According to PET-OMAD-S (machine-learned potential), Mg$_{3}$Be$_{2}$Se$_{4}$Te in No. 44 (remark: without LO-TO splitting) has a highest zone-center phonon of 499 cm⁻¹.

At the CHGNet 0.3.0 (machine-learned potential) level, In2NbSbO8 in P2 (remark: without LO-TO splitting) shows a highest zone-center phonon of 690 cm⁻¹.

According to HSE06 hybrid DFT, BaCa$_{2}$Al in No. 63 (remark: without LO-TO splitting) has a highest zone-center phonon of 198 cm⁻¹.

At the MACE-MPA-0 (machine-learned potential) level, Mn3Co3Ni in I4mm (remark: not the ground state; without LO-TO splitting) shows a highest zone-center phonon of 198 cm⁻¹.

According to HSE06 hybrid DFT, ScPtAuAl in No. 216 (remark: without LO-TO splitting) has a highest zone-center phonon of 261 cm⁻¹.

At the DFT (PBEsol) level, Zr$_{3}$TiC$_{2}$In$_{2}$ in No. 156 (remark: without LO-TO splitting) shows a highest zone-center phonon of 602 cm⁻¹.

At the optPBE-vdW level, MgAl$_{2}$PbO$_{6}$ in No. 146 (remark: without LO-TO splitting) shows a highest zone-center phonon of 665 cm⁻¹.

According to SevenNet-l3i5 (machine-learned potential), Ba$_{2}$ScO$_{4}$ in No. 139 (remark: without LO-TO splitting) has a highest zone-center phonon of 446 cm⁻¹.

According to SevenNet-l3i5 (machine-learned potential), Sc4IrCo3 in P4/mmm (remark: without LO-TO splitting) has a highest zone-center phonon of 296 cm⁻¹.

According to DFT-LDA, GaSeS in No. 2 (remark: without LO-TO splitting) has a highest zone-center phonon of 398 cm⁻¹.

According to DFT (PBEsol), Ti2In3 in P4/m (remark: without LO-TO splitting) has a highest zone-center phonon of 242 cm⁻¹.

At the DFT (PBEsol) level, NpP (neptunium phosphide) in No. 187 (remark: without LO-TO splitting) shows a highest zone-center phonon of 279 cm⁻¹.

According to DFT (PBEsol), LiTaO2 in P63/mmc (remark: without LO-TO splitting) has a highest zone-center phonon of 682 cm⁻¹.

According to SevenNet-0 (machine-learned potential), FeNiMn$_{2}$O$_{6}$ in No. 146 (remark: not the ground state; without LO-TO splitting) has a highest zone-center phonon of 472 cm⁻¹.

According to SevenNet-l3i5 (machine-learned potential), MgCu$_{2}$SiTe$_{4}$ in No. 38 (remark: without LO-TO splitting) has a highest zone-center phonon of 293 cm⁻¹.

At the DFT (PBEsol) level, RbVBr$_{6}$ in No. 216 (remark: without LO-TO splitting) shows a highest zone-center phonon of 214 cm⁻¹.

According to DFT (PBEsol), In3Al2P5 in R3m (remark: without LO-TO splitting) has a highest zone-center phonon of 448 cm⁻¹.

At the BEEF-vdW level, CaZrSeO6 in P312 (remark: without LO-TO splitting) shows a highest zone-center phonon of 650 cm⁻¹.

According to r2SCAN meta-GGA, RuNi$_{2}$Ga in No. 123 (remark: doubtful; without LO-TO splitting) has a highest zone-center phonon of 267 cm⁻¹.

According to MACE-MPA-0 (machine-learned potential), ScIrPdB$_{2}$ in No. 119 (remark: without LO-TO splitting) has a highest zone-center phonon of 502 cm⁻¹.

At the DFT (PBEsol) level, Ti$_{2}$CrMo in No. 123 (remark: without LO-TO splitting) shows a highest zone-center phonon of 261 cm⁻¹.

According to GAM, Ir$_{5}$Ag in No. 123 (remark: without LO-TO splitting) has a highest zone-center phonon of 202 cm⁻¹.

According to DFT (PBEsol), GdNi$_{4}$Ga$_{2}$Al in No. 166 (remark: without LO-TO splitting) has a highest zone-center phonon of 396 cm⁻¹.

According to DFT-LDA, orthorhombic silicon(IV) selenide in No. 72 (+3% biaxial strain in the (001) plane) (remark: without LO-TO splitting) has a highest zone-center phonon of 506 cm⁻¹. As measured, unstrained SiSe2 (bulk chain structure of edge-sharing tetrahedra, Ibam) has a highest zone-centre phonon of 515 cm⁻¹ (Raman).

At the rVV10 level, In$_{4}$Te$_{2}$SeS in No. 160 (remark: without LO-TO splitting) shows a highest zone-center phonon of 214 cm⁻¹.

According to DFT (PBEsol), Sc$_{4}$CoAu$_{2}$Ga in No. 166 (remark: without LO-TO splitting) has a highest zone-center phonon of 244 cm⁻¹.

At the MACE-MPA-0 (machine-learned potential) level, Ni$_{4}$Ag$_{5}$ in No. 139 (remark: without LO-TO splitting) shows a highest zone-center phonon of 226 cm⁻¹.

According to optB88-vdW, AlB2-type tantalum diboride in No. 191 (remark: without LO-TO splitting) has a highest zone-center phonon of 796 cm⁻¹.

At the MACE-MPA-0 (machine-learned potential) level, CoPt$_{2}$Ni$_{3}$Si$_{6}$ in No. 99 (remark: without LO-TO splitting) shows a highest zone-center phonon of 369 cm⁻¹.

According to DFT (PBEsol), Sc$_{3}$Ni$_{2}$Cu in No. 164 (remark: without LO-TO splitting) has a highest zone-center phonon of 261 cm⁻¹.

At the SevenNet-l3i5+D3(BJ) (machine-learned potential) level, C$_{5}$H$_{8}$Se$_{3}$ in No. 15 (remark: without LO-TO splitting) shows a highest zone-center phonon of 3001 cm⁻¹.

According to PET-MAD-S 1.6 (machine-learned potential), Sc2Au2Cd3 in C2/m (remark: without LO-TO splitting) has a highest zone-center phonon of 226 cm⁻¹.